{"compound": "C30H40S8", "space_group": "#2", "method": "r²SCAN with spin–orbit coupling", "r2SCAN gap with the coupling [eV]": 1.78}
{"compound": "BeCd4Se5", "space_group": "#82", "method": "r²SCAN with spin–orbit coupling", "r2SCAN gap with the coupling [eV]": 1.41}
{"compound": "SbO3H", "space_group": "#43", "method": "r²SCAN with spin–orbit coupling", "r2SCAN gap with the coupling [eV]": 2.17}
{"compound": "Pa2CaBa3O9", "space_group": "#164", "method": "r²SCAN with spin–orbit coupling", "r2SCAN gap with the coupling [eV]": 3.38}
{"compound": "LaAcO2Te", "space_group": "I4mm", "method": "r²SCAN with spin–orbit coupling", "r2SCAN gap with the coupling [eV]": 2.32}
{"compound": "AcCeN2I", "space_group": "#11", "method": "r²SCAN with spin–orbit coupling", "r2SCAN gap with the coupling [eV]": 1.40}
{"compound": "V2CaO6", "space_group": "#12", "method": "r²SCAN with spin–orbit coupling", "r2SCAN gap with the coupling [eV]": 3.20}
{"compound": "AlZnKF6", "space_group": "#62", "method": "r²SCAN with spin–orbit coupling", "r2SCAN gap with the coupling [eV]": 5.89}
{"compound": "GaMgBiS4", "space_group": "#74", "method": "r²SCAN with spin–orbit coupling", "r2SCAN gap with the coupling [eV]": 0.18}
{"compound": "BaVO2(AsO4)", "space_group": "P21/c", "method": "r²SCAN with spin–orbit coupling", "r2SCAN gap with the coupling [eV]": 3.03}
{"compound": "Bi2MgBa2", "space_group": "#72", "method": "r²SCAN with spin–orbit coupling", "r2SCAN gap with the coupling [eV]": 0.41}
{"compound": "In2Se5", "space_group": "#12", "method": "r²SCAN with spin–orbit coupling", "r2SCAN gap with the coupling [eV]": 1.06}
{"compound": "RaPb2C2O6F2", "space_group": "#166", "method": "r²SCAN with spin–orbit coupling", "r2SCAN gap with the coupling [eV]": 4.30}
{"compound": "PbTl4Se3", "space_group": "#130", "expt.": "band gap 0.34 eV (tetragonal, single crystal, ellipsometry / UV-vis diffuse reflectance)", "method": "r²SCAN with spin–orbit coupling", "r2SCAN gap with the coupling [eV]": 0.06}
{"compound": "AgCaTeF", "space_group": "#129", "method": "r²SCAN with spin–orbit coupling", "r2SCAN gap with the coupling [eV]": 1.64}
{"compound": "Ga2Pt2TiHfLi2", "space_group": "#115", "method": "r²SCAN with spin–orbit coupling", "r2SCAN gap with the coupling [eV]": 1.35}
{"compound": "Sr2Sn(Se4)(OH)6·6H2O", "space_group": "#2", "method": "r²SCAN with spin–orbit coupling", "r2SCAN gap with the coupling [eV]": 0.82}
{"compound": "C13H14N4O3S", "space_group": "#2", "method": "r²SCAN with spin–orbit coupling", "r2SCAN gap with the coupling [eV]": 3.30}
{"compound": "Ba3Na3As2P", "space_group": "#189", "method": "r²SCAN with spin–orbit coupling", "r2SCAN gap with the coupling [eV]": 1.18}
{"compound": "Fr2RbScF6", "space_group": "Fm-3m", "method": "r²SCAN with spin–orbit coupling", "r2SCAN gap with the coupling [eV]": 7.15}
{"compound": "ScIrCl6", "space_group": "C2", "method": "r²SCAN with spin–orbit coupling", "r2SCAN gap with the coupling [eV]": 2.29}
{"compound": "BiRbCl14", "space_group": "#1", "method": "r²SCAN with spin–orbit coupling", "r2SCAN gap with the coupling [eV]": 2.66}
{"compound": "Mg3InGaO6", "space_group": "R3m", "method": "r²SCAN with spin–orbit coupling", "r2SCAN gap with the coupling [eV]": 2.84}
{"compound": "W2CuLaO8", "space_group": "#2", "method": "r²SCAN with spin–orbit coupling", "r2SCAN gap with the coupling [eV]": 1.55}